{"formula": "YbVO3", "sg": "#62", "xc": "r2SCAN+U", "V/N [A^3/atom]": 11, "measured": "volume 10.99 Å³/atom (diffraction)"}
{"formula": "CoCrO3", "sg": "#148", "xc": "r2SCAN+U", "V/N [A^3/atom]": 9}